Calculations on BaPtGaSnGe (space group #39) (1 + 1 superlattice) with r2SCAN yield a volume of 23.5 Å³ per atom. Calculations on V3Mo3Si2 (space group #155) (1 + 1 superlattice) with PBEsol yield a volume of 13.4 Å³ per atom. Calculations on MnAl2Ge (space group #194) with PET-OMat-S (machine-learned potential) yield a volume of 14.6 Å³ per atom. Calculations on AgAuP2O4 (space group #6) (1 + 1 superlattice) with LDA (remark: doubtful: it relaxed to a cell whose proportions differ from the given one's by over 8%) yield a volume of 13.6 Å³ per atom. With r2SCAN+rVV10, we obtain for Ti2Ni2SiGe (space group P21/m) (2 + 2 superlattice) a volume of 13.2 Å³ per atom. Calculations on AgHgAlGaO4 (space group #156) (1 + 1 superlattice) with PBEsol yield a volume of 12.0 Å³ per atom. With PBEsol, we obtain for FeRhPt (space group #107) (remark: not the ground state) a volume of 13.3 Å³ per atom. With PBEsol, we obtain for HfFeZn2Ag2 (space group #44) (1 + 1 superlattice) a volume of 15.6 Å³ per atom. With HSE06, we obtain for KNaNb2O6 (space group P4mm) (1 + 1 superlattice) a volume of 12.6 Å³ per atom. Calculations on ZnGePSb (space group #9) with MACE-MPA-0 (machine-learned potential) yield a volume of 24.4 Å³ per atom. Calculations on GeC (space group #65) with PBEsol yield a volume of 16.3 Å³ per atom. With EAM (force field), we obtain for A15 Mo3Pt (space group Pm-3n) a volume of 16.0 Å³ per atom. In the lab, it shows a volume of 15.50 Å³/atom (diffraction).